Mn3O4 [I41/amd] was studied in WC, where its computed electronic gap between occupied and empty levels equals 0.148 eV.
Within PBEsol, the Ag-Al compound AgAl [R-3m] is found to have a mean density of states in a window of roughly ±0.2 eV centred on EF of 0.346 states/eV per atom.
Within vdW-DF-cx, the (001) surface of MnP-type WP [Pnma] (12.5 Å film) is found to have a work function Φ of 4.97 eV.
A (010)-oriented surface of HfZr2TiO8 (hafnium zirconium titanium oxide) [Cmmm] (10.3 Å thick film) was studied in r2SCAN, where its electron affinity equals 5.17 eV.
Within PBE+D3(BJ), the (11-20) surface of CdZnSSe [R3m] (6.1 Å film) is found to have an ionisation energy of 5.79 eV.
Within LDA, BaSrSnTiO6 [Pmmm] (remark: doubtful: it includes the strain energy of another functional's geometry) is found to have an excess enthalpy over a mechanical mixture of P4/mmm Ba2SnTiO6 and P4/mmm Sr2SnTiO6 of 2.224 meV/atom.
Within HSE06+D3(BJ), a neutral O interstitial in In4GaAs5 [Cm] (30-atom cell) is found to have a computed widest DOS gap near the Fermi level EF of 0.384 eV and a computed electronic gap between occupied and empty levels of 0.384 eV. Measurements on Ga0.2In0.8As (alloy, F-43m) find a band gap of 0.51 eV (film, 300 K, direct, epitaxial single crystal on (100) GaAs, n = 1e17 to 1e18 cm-3, electroreflectance).
Within r2SCANh, a neutral P-on-Al antisite (site 3 of 4) in In2Al4NP5 [P1] (24-atom cell) is found to have a computed widest DOS gap near the Fermi level EF of 0.419 eV, a computed electronic gap between occupied and empty levels of 0.000 eV, a net spin magnetic moment per cell of 0.000 Bohr magnetons and a largest local spin magnetic moment μ_spin of 0.000 Bohr magnetons.
WMoSe4 (tungsten molybdenum selenide) [Pmmn] was studied in HSEsol, where its computed lowest direct bandgap equals 1.595 eV. Experiment gives WMoSe4 (alloy, P63/mmc) a smallest direct gap of 1.56 eV (optical absorption at room temperature).
Within PBEsol, a (001) film of nickel monosilicide (~8 Å thick, outermost Ni replaced by Pt) is found to have a mean density of states in a window of roughly ±0.2 eV centred on EF of 0.369 states/eV per atom.
Within PBEsol, LaLuTaAsO8 [Cm] is found to have a ΔEf of -2.76 eV atom⁻¹.
Within SCAN, a neutral silicon vacancy (site 5 of 5) in silicon carbide [Cm] (Si-rich case, periodic cell with 30 atoms) (remark: doubtful: it includes the strain energy of another functional's geometry) is found to have a defect formation enthalpy ΔHf of 1.29 eV.
Within optB88-vdW, O1-cobalt dioxide [P-3m1] is found to have a Fermi-surface average of vF of 1.556 10⁵ m/s.
Within PBEsol+D3(BJ), neutral copper in an interstitial position in GeSi5C6 [P3m1] (48-atom simulation cell) (remark: doubtful) is found to have a net spin magnetic moment per cell of 0.002 Bohr magnetons and a largest local spin magnetic moment μ_spin of 0.000 Bohr magnetons.
Within PBE, indium substituting for lithium in Li-Sn compound Li2Sn5 [P4/mbm] (site fraction 1/8) (remark: doubtful: it includes the strain energy of another functional's geometry) is found to have a substitution energy of 1.16 eV.
Within optB86b-vdW, a sheet of ε-InSe [P-6m2] (3 layers) is found to have an electron affinity of 4.88 eV. Experimentally, InSe (layered, R3m) has an electron affinity of 4.45 eV (few layers).
Hf3Sb [P63/mmc] was studied in PBE, where its ΔEf equals -0.22 eV atom⁻¹.
Within PBE, Si4C3Ge [Pm] is found to have a mean density of states in a window of roughly ±0.4 eV centred on EF of 0.122 states/eV per atom.
Within HSE06, a sheet of GeSb2Se4 [R3m] (layer number N = 1) (remark: doubtful) is found to have an electron affinity of 4.69 eV.
Within SevenNet-l3i5 (machine-learned potential), a neutral oxygen vacancy (next to 1 Al and 2 Ga) in InGaAl2O6 (indium gallium aluminum oxide) [Cm] (relative to the pure elements, supercell of 30 atoms) is found to have a defect formation enthalpy ΔHf of 4.49 eV.
A (001) film of Y-Ni compound YNi (approximately 11 Å thick) was studied in PBEsol, where its work function Φ equals 3.17 eV.
Within r2SCAN, MoVS2Se2 [P-6m2] (remark: doubtful: it includes the strain energy of another functional's geometry) is found to have a ΔEf of -0.87 eV atom⁻¹.
Within LDA, AlInGa2P3As [Pm] (remark: doubtful: it includes the strain energy of another functional's geometry) is found to have an excess enthalpy over a mechanical mixture of Amm2 In2Ga2P3As and Amm2 Al2Ga2P3As of 9.251 meV/atom.
BiSbTe3 [P2/m] was studied in PET-MAD-S 1.6+D3(BJ) (machine-learned potential), where its cell volume per atom equals 34.0 Å³ per atom.